formula  symmetry  system  theory  remark  result  measured
MgCdZn₂O₄  Pm, no. 6  under biaxial strain of +1.6% in the (001) plane  DFT (PBE)  -  longest distance from Zn to its first shell of neighbours 2.046 Å; strain normal to the (001) plane -1.706 %  -
LiLaHfZrO6  I-4  -  RPBE  -  calculated smallest direct gap 3.653 eV  -
MgCdZn₂Se₄  Pm, no. 6  under biaxial strain of +1.6% in the (001) plane  DFT (PBE)  -  energy relative to the unstrained cell 3.141 meV/atom; mean in-plane stress, positive in tension 1.296 GPa  -
SmYO2F2  R3m  -  hybrid DFT (HSE06)  -  magnetic moment 0.8 μB per atom  -
β-quartz SiO₂  -  under biaxial strain of -0.8% in the (112̄0) plane  DFT (PBE)  -  energy relative to the unstrained cell 1.306 meV/atom; mean in-plane stress, positive in tension -1.672 GPa  -
Ba2BiTaO6  P4/mmm  -  DFT (PBE)  -  volume 16 Å³ per atom  -
Co2NiSi6  P-3m1  +2.4% biaxial strain in the (11-20) plane  DFT (PBE)  -  lattice constant a 3.842 Å; lattice constant c 9.574 Å; density 4.784 g/cm³; mean distance to the nearest neighbour 2.326 Å; shortest distance from Si to its first shell of neighbours 2.315 Å; longest distance from Si to its first shell of neighbours 2.797 Å  -
RuPdGe₂  P2₁, no. 4  under biaxial strain of +2.4% in the (001) plane  DFT (PBE)  -  volume 15 Å³ per atom  -
WMoO₆  Cmm2, no. 35  at 3 gigapascals  DFT (PBE)  -  longest distance from Mo to its first shell of neighbours 1.793 Å; change in volume -2.200 %  -
GaSbSeTe₂  R3m, no. 160  -  hybrid DFT (HSE06)  -  calculated band gap 0.0 eV  -
GaAl4P5  Cm  -  GFN1-xTB (tight binding)  -  volume 22 Å³ per atom  -
Sc₃AlIn₂N₆  P31m, no. 157  lattice fixed to that of Ga₃AlIn₂N₆  DFT (PBEsol)  -  static dielectric constant 11  -
CsLiTe₂  P6₃/mmc, no. 194  at 1.5 gigapascals  rSCAN  -  volume 38 Å³ per atom  -
L12 Pt₃Al  -  -  r2SCAN+rVV10  -  density of states within about 0.2 eV of the Fermi level 0.633 states/eV per atom; mean Fermi velocity 4.018 10⁵ m/s  -
InGa₅As₅Sb  P3m1, no. 156  under biaxial strain of +1.2% in the (0001) plane  DFT (r2SCAN)  -  lattice constant a 4.151 Å; lattice constant c 20.28 Å; density 5.266 g/cm³; mean distance to the nearest neighbour 2.497 Å; shortest distance from In to its first shell of neighbours 2.592 Å; longest distance from In to its first shell of neighbours 2.650 Å  -
Cu2CdTiS4  I-42m  -1.5% biaxial strain in the (110) plane  DFT (PBEsol)  -  calculated band gap 0.6 eV  -
IrNi₃GeSi₃  Pm, no. 6  -  DFT (r2SCAN)  doubtful: it includes the strain energy of another functional's geometry  formation energy -0.5 eV per atom  -
Ni₃ISn₂N  R3m, no. 160  -  DFT (PBEsol)  -  volume 17 Å³ per atom  -
Cs₄TiSnCl₁₂  P4/mmm, no. 123  at 2 gigapascals  DFT (PBEsol)  -  calculated smallest direct gap 2.270 eV  -
HfTiZr₂O₈  P4̄2m, no. 111  +1.5% strain applied along the [001] axis  DFT (PBE)  -  calculated band gap 3.3 eV  -
ZrO2  Pca21  -  DFT (PBEsol)  -  volume 11 Å³ per atom  volume = 11.28 Å³/atom (diffraction)
Ba₃HfTi₂O₉  P4/mmm, no. 123  +2% strain applied along the [001] axis  DFT (PBE)  -  volume 14 Å³ per atom  -
Mg₂PtO₄  Imma, no. 74  -2.25% strain applied along the [001] axis  DFT (LDA)  -  volume 11 Å³ per atom  -
Ba₂PbSnO₆  P4/mmm, no. 123  -  MACE-MPA-0 (machine-learned potential)  -  shear modulus (Hill average) 65.27 GPa; Young's modulus (Hill average) 164.3 GPa; Poisson's ratio (Hill average) 0.258; longitudinal speed of sound in a polycrystal 5.196 km/s; transverse speed of sound in a polycrystal 2.966 km/s; elastic Debye temperature 392.8 K  -